Computed values

Calculations on a sheet of MoS₂ (uniaxial strain εyy = +1%, y in-plane and ⊥ shortest lattice vector) with REBO (force field) (remark: without LO-TO splitting) yield a highest Γ-point phonon frequency of 502 cm⁻¹.
As measured, unstrained Li2La2Ti3O10 (I4/mmm) has a = 3.83, c = 26.56 Å (powder X-ray diffraction). Calculations on Li₂La₂Ti₃O₁₀ (I4/mmm) (under biaxial strain of -0.75% in the (110) plane) with GGA-PBEsol yield a lattice parameter a of 3.831 Å, a c-axis length of 26.05 Å, a density of 5.171 g/cm³, an average nearest-neighbor distance of 1.971 Å, a shortest La nearest-neighbour distance of 2.507 Å and a longest La–X distance (X = first-shell neighbor) of 2.859 Å.
Calculations on CdPTe₃ (C2/m) with PET-OMAD-S+D3(BJ) (machine-learned potential) (remark: without LO-TO splitting) yield a highest Γ-point phonon frequency of 398 cm⁻¹.
Experiment gives HfO2 (monoclinic, P21/c) a formation enthalpy of -1144.7 kJ/mol, or -3.9547 eV/atom (298 K). With r²SCAN, we obtain for anatase HfO₂ an E_f of -3.8 eV atom⁻¹.
Calculations on ordered In₀.₂₅Ga₀.₇₅Se₀.₅S₀.₅ (P3m1) (uniaxial strain ∥ [112̄0]: +1%) with PBE+D3(BJ) yield an average electron effective mass of 0.14 m_e.
Calculations on SrTiNi₂As₂ (R3m) (using the SrTiNi₂Sb₂ cell parameters) with vdW-DF-cx yield an electronic DOS in a window of about ±0.2 eV centered on the Fermi energy of 0.321 states/eV per atom.
When TiO2 (Pbca) is measured, the volume is 10.72 Å³/atom (diffraction). Calculations on brookite (TiO₂) with LDA yield a cell volume per atom of 10 Å^3/atom.
Calculations on Sn (Pm3̄m) with WC yield an average band velocity magnitude at EF of 13.32 10⁵ m/s.
Calculations on a sheet of ordered GaTe₀.₅Se₀.₅ with PBEsol+D3(BJ) (remark: doubtful) yield an ionization potential of 5.4 eV.
With SCAN, we obtain for Ba₂MnNiO₆ (P4/mmm) an electronic DOS in a window of about ±0.2 eV centered on the Fermi energy of 0.701 states/eV per atom, a spin polarization ratio near the Fermi energy of -67.54 % and a maximum site-projected spin moment of 2.613 μ_B.
Calculations on ordered In₀.₂₅Ga₀.₂₅Al₀.₅N (P1) with r²SCAN+rVV10 (remark: doubtful: it includes the strain energy of another functional's geometry) yield a relative energy vs. I4̄ ordering of 5.909 meV per atom.
Calculations on ordered Ta₀.₅Nb₀.₅N (P6̄) with LAK yield an electronic DOS in a window of about ±0.4 eV centered on the Fermi energy of 0.099 states/eV per atom.
With r²SCAN, we obtain for Ba₂PbSn₃O₉ (P4/mmm) (at 7.5 GPa) a dilatation ΔV/V of -4.087 %.
Calculations on ordered LiTa₀.₅Nb₀.₅O₃ (P4/m) with GGA-PBE yield a lattice parameter a of 5.420 Å, a c-axis length of 3.940 Å, a density of 5.506 g/cm³, an average nearest-neighbor distance of 2.064 Å, a shortest Li nearest-neighbour distance of 2.398 Å and a longest Li–X distance (X = first-shell neighbor) of 2.398 Å.
With r²SCAN, we obtain for AuAlTeSe (P4/nmm) an electronic DOS in a window of about ±0.2 eV centered on the Fermi energy of 0.208 states/eV per atom.
With GGA-PBEsol, we obtain for CrSi₂ (P6₄22) (under biaxial strain of -2.25% in the (0001) plane) a softest optical mode frequency at q = 0 (negative if unstable) of 209.9 cm⁻¹.